DFT results

Crystal  Space group  Case  Method  Result  experimental value
zinc-blende carborundum  -  aluminum substitutional on silicon, 1 out of 27  PBE  lattice parameter a 4.395 angstrom; mean distance between the dopant and its 4 nearest neighbours 1.988 angstrom; change in cell volume per atom 0.610 %  -
hafnium(IV) carbide (HfC)  I4/mmm  oxygen substitutional on carbon, +0.5% (001) epitaxial strain, dopant fraction 1/16  PBEsol  lattice parameter a 3.272 angstrom; lattice constant c 4.591 angstrom; mean distance between the dopant and its 6 nearest neighbours 2.355 angstrom; change in cell volume per atom -0.116 %  -
In4GaAs2Bi3  I-4m2  -  PBE  lattice parameter a 4.580 angstrom; lattice constant c 32.72 angstrom; mass density 6.317 g/cm3; average distance from each atom to its closest neighbor 2.788 angstrom; minimum distance between any two atoms 2.614 angstrom  -
CoNiTi2O6  R3  -  PBEsol  lattice parameter a 5.017 angstrom; lattice constant c 13.66 angstrom; mass density 5.178 g/cm3; average distance from each atom to its closest neighbor 1.908 angstrom; average distance from Ti to its 6 nearest neighbors 1.984 angstrom  -
InAlCTe  R3m  arsenic substitutional on tellurium, 14.3% As substitution  PBEsol  lattice parameter a 3.838 angstrom; lattice constant c 20.30 angstrom; mean distance between the dopant and its 3 nearest neighbours 2.428 angstrom; change in cell volume per atom -2.349 %  -
ordered In0.5Ga0.5AlO3  R3  zinc substitutional on gallium, 1 out of 4  PBE  lattice parameter a 5.077 angstrom; lattice constant c 13.50 angstrom; mean distance between the dopant and its 6 nearest neighbours 2.115 angstrom; change in cell volume per atom 0.328 %  -
LuScNi2Sb2  R3m  -  PBEsol  lattice parameter a 4.320 angstrom; lattice constant c 21.20 angstrom; mass density 8.448 g/cm3; average distance from each atom to its closest neighbor 2.612 angstrom; minimum distance between any two atoms 2.584 angstrom  -
TiSnS4  C2/m  -  PBE+D3(BJ)  lattice parameter a 12.68 angstrom; b lattice parameter 3.523 angstrom; lattice constant c 6.244 angstrom; mass density 3.989 g/cm3; average distance from each atom to its closest neighbor 2.467 angstrom; lattice parameter β (conventional cell) 118.4 °  -
Al  -  (0001) film, about 12 Å thick  PBE  lattice parameter a 2.840 angstrom; average distance from each atom to its closest neighbor 2.840 angstrom; height difference Δz between the highest and lowest atoms 9.482 angstrom  -
ordered InP0.5As0.5  P-4m2  lead substitutional on indium, 6.25% Pb substitution  PBEsol  lattice parameter a 4.249 angstrom; lattice constant c 6.012 angstrom; mean distance between the dopant and its 4 nearest neighbours 2.729 angstrom; change in cell volume per atom 1.556 %  -
MgGeN2  P3m1  Bi substituting for Ge, under -0.5% of biaxial strain in the (0001) plane (on the ordered crystal's own axes), 1 in 9  PBE  lattice parameter a 3.228 angstrom; lattice constant c 5.486 angstrom; mean nearest-neighbor distance dNN of the dopant site 2.083 angstrom; change in cell volume per atom 1.191 %  -
Si3Ge2Sn  P3m1  aluminum substitutional on silicon (next to 3 Si and 1 Sn), 1 out of 12  PBE  lattice parameter a 4.053 angstrom; lattice constant c 10.14 angstrom; mean distance between the dopant and its 4 nearest neighbours 2.517 angstrom; change in cell volume per atom 0.618 %  -
Sc2InN3  P-3m1  -  PBE  lattice parameter a 3.240 angstrom; lattice constant c 15.79 angstrom  -
LaMn2Si2  I4/mmm  Sb substituting for Si, under -1.5% of biaxial strain in the (001) plane, 10% Sb  PBEsol  lattice parameter a 3.907 angstrom; lattice constant c 10.86 angstrom; mean distance between the dopant and its 4 nearest neighbours 2.506 angstrom; change in cell volume per atom 1.946 %  -
MoGeSi  Pmn21  -  LDA  lattice parameter a 3.357 angstrom; b lattice parameter 6.144 angstrom; lattice constant c 8.400 angstrom; mass density 7.541 g/cm3; average distance from each atom to its closest neighbor 2.518 angstrom; minimum distance between any two atoms 2.457 angstrom  -
delta-TiH2  Fm-3m  -  PBE  lattice parameter a 4.423 angstrom; mass density 3.830 g/cm3; average distance from each atom to its closest neighbor 1.915 angstrom; minimum distance between any two atoms 1.915 angstrom  a = 4.453 Å (powder, 295 K, X-ray diffraction), density = 3.75 g/cm³ (fcc)
MgS  P63mc  Li substituting for Mg (site 4 of 4), 1 in 24  r2SCAN  lattice parameter a 4.002 angstrom; lattice constant c 26.15 angstrom; mean distance between the dopant and its 4 nearest neighbours 2.461 angstrom; change in cell volume per atom -0.097 %  -
Nb5C2N3  Cm  -  PBE  lattice parameter a 7.742 angstrom; b lattice parameter 2.999 angstrom; lattice constant c 10.05 angstrom  -
ordered Hf0.25Zr0.25Ti0.5N  I-4m2  molybdenum substitutional on titanium (site 1 of 2), 1 out of 8  PBEsol  lattice parameter a 4.395 angstrom; lattice constant c 8.753 angstrom; mean distance between the dopant and its 6 nearest neighbours 2.229 angstrom; change in cell volume per atom 0.136 %  -
ThCr2Si2-type BaPd2As2  -  -  PBE  lattice parameter a 4.523 angstrom; lattice constant c 10.64 angstrom  a = 4.489, c = 10.322 Å (ThCr2Si2-type tetragonal, single crystal, 300 K, powder X-ray diffraction)
GaAlO3  -  (100)-oriented film, slab thickness of about 12 Å, surface indexed in the ordered cell  PBEsol  lattice parameter a 2.963 angstrom; b lattice parameter 5.728 angstrom; average distance from each atom to its closest neighbor 1.844 angstrom; height difference Δz between the highest and lowest atoms 9.843 angstrom  -
TiTaSi2  R-3m  -  PBE  lattice parameter a 3.602 angstrom; lattice constant c 17.89 angstrom; mass density 7.059 g/cm3; average distance from each atom to its closest neighbor 2.550 angstrom; minimum distance between any two atoms 2.540 angstrom  -
Ga3AsSb2  P3m1  germanium substitutional on arsenic, 1 out of 4  PBE  lattice parameter a 4.285 angstrom; lattice constant c 10.54 angstrom; mean distance between the dopant and its 4 nearest neighbours 2.510 angstrom; change in cell volume per atom -0.128 %  -
GeBi2Sb2Te7  P3m1  As substituting for Te (site 5 of 7), 1 in 21  rev-vdW-DF2  lattice parameter a 4.317 angstrom; mean distance between the dopant and its 6 nearest neighbours 2.930 angstrom; change in cell volume per atom -1.649 %  -
ordered W0.75Mo0.25S2  Pmm2  arsenic substitutional on sulfur (site 1 of 4), 1 out of 16  PBE+D3(BJ)  lattice parameter a 3.170 angstrom; b lattice parameter 11.98 angstrom; lattice constant c 5.488 angstrom; mean distance between the dopant and its 3 nearest neighbours 2.528 angstrom; change in cell volume per atom -0.216 %  -
HfSnS4  C2/m  -  PBE+D3(BJ)  lattice parameter a 13.12 angstrom; b lattice parameter 3.627 angstrom; lattice constant c 6.365 angstrom; mass density 5.276 g/cm3; average distance from each atom to its closest neighbor 2.551 angstrom; lattice parameter β (conventional cell) 117.8 °  -
ordered Hg0.4Zn0.6S0.8Se0.2  Cm  -  r2SCAN  lattice parameter a 6.892 angstrom; b lattice parameter 3.979 angstrom; lattice constant c 16.68 angstrom  -
ordered Ge0.5Sn0.5O2  Cmmm  -  PBE  lattice parameter a 6.645 angstrom; b lattice parameter 6.527 angstrom; lattice constant c 3.086 angstrom; mass density 6.334 g/cm3; average distance from each atom to its closest neighbor 1.952 angstrom; average distance from Ge to its 6 nearest neighbors 1.946 angstrom  -
ordered Hf0.5Ti0.5Si2  P-1  -  PBE  lattice parameter a 3.620 angstrom; b lattice parameter 7.240 angstrom; lattice constant c 7.287 angstrom  -
ordered Mg0.6Zn0.4O  C2/m  copper substitutional on zinc, 1 out of 6  PBE  lattice parameter a 10.05 angstrom; b lattice parameter 3.046 angstrom; lattice constant c 7.420 angstrom; mean distance between the dopant and its 6 nearest neighbours 2.163 angstrom; change in cell volume per atom -0.149 %  -
LaZn3Pb2  P6/mmm  -  r2SCAN  lattice parameter a 5.946 angstrom; lattice constant c 4.707 angstrom; mass density 8.634 g/cm3; average distance from each atom to its closest neighbor 3.000 angstrom; average distance from Pb to its 6 nearest neighbors 2.913 angstrom  -
ZnS  Cmc21  As substituting for S, under -1% of biaxial strain in the (10-10) plane, 6.25% As  PBE  lattice parameter a 3.808 angstrom; b lattice parameter 6.774 angstrom; lattice constant c 6.244 angstrom; mean distance between the dopant and its 4 nearest neighbours 2.423 angstrom; change in cell volume per atom 0.867 %  -